Q: What does DFT-PBEsol give for Zn₃AuZr₂ (R3̄m)?
A: The volume is 16.7 Å³ per atom.

Q: What does PET-OMAD-S+D3(BJ) (machine-learned potential) give for O1-NiO2 (P-3m1) (+1.6% uniaxial strain along [1-100])?
A: The volume is 9.8 Å³ per atom.

Task: estimate the MS-B86bl result for PbSnTeSe (Pmm2) (-1% uniaxial strain along [100]).
Answer: volume 31.4 Å³ per atom

Task: estimate the DFT (r2SCAN) result for Al₄InN₂P₃ (R3m) (under biaxial strain of +2% in the (0001) plane).
Answer: volume 17.7 Å³ per atom

Q: What does hybrid DFT (HSE06) give for NbScSr₂O₆ (P4/mbm)?
A: The volume is 13.2 Å³ per atom.

Q: What does TM give for Ti₂YN₃ (I4/mmm) (under biaxial strain of -1% in the (001) plane)?
A: The volume is 11.1 Å³ per atom.

Task: estimate the DFT (r2SCAN) result for PuTl₂Cl₆ (P3̄m1).
Answer: volume 29.9 Å³ per atom

Q: What does TPSS give for D022 Al₃V (under biaxial strain of +1% in the (110) plane)?
A: The volume is 14.7 Å³ per atom.

Q: What does DFT (LDA) give for L12 YPt3 (Pm-3m)?
A: The volume is 16.3 Å³ per atom.
In the lab, YPt3 (Pm-3m) shows a volume of 16.84 Å³/atom (diffraction).

Q: What does DFT (r2SCAN) give for ZnGaInO₄ (R3m) (under biaxial strain of +0.5% in the (101̄0) plane)?
A: The volume is 11.8 Å³ per atom.

Q: What does r2SCAN+D3(BJ) give for NbInS₃ (P2₁/m) (under biaxial strain of -1% in the (100) plane)?
A: The volume is 19.3 Å³ per atom.

Task: estimate the PET-OMat-S (machine-learned potential) result for AlAg₂NaF₆ (Fm3̄m) (at a pressure of 4.5 GPa).
Answer: volume 12.3 Å³ per atom

Q: What does GFN1-xTB (tight binding) give for Rh (R3̄m)?
A: The volume is 14.3 Å³ per atom.
When Rh (Fm-3m) is measured, the volume is 13.75 Å³/atom (diffraction).

Q: What does DFT-PBEsol give for Rh₂Fe₂Ba₂As₃P (C2) (at a pressure of 4.5 GPa)?
A: The volume is 18.8 Å³ per atom.

Q: What does PET-OMAD-S (machine-learned potential) give for ReTa₄ (I4/m)?
A: The volume is 17.0 Å³ per atom.

Q: What does PET-OMAD-S+D3(BJ) (machine-learned potential) give for C₆H₈N₈O₈ (C2/m) (at a pressure of 3 GPa)?
A: The volume is 8.4 Å³ per atom.
As measured, C6H8N8O8 (C2/m) at ambient pressure has a volume of 9.69 Å³/atom (294 K, diffraction).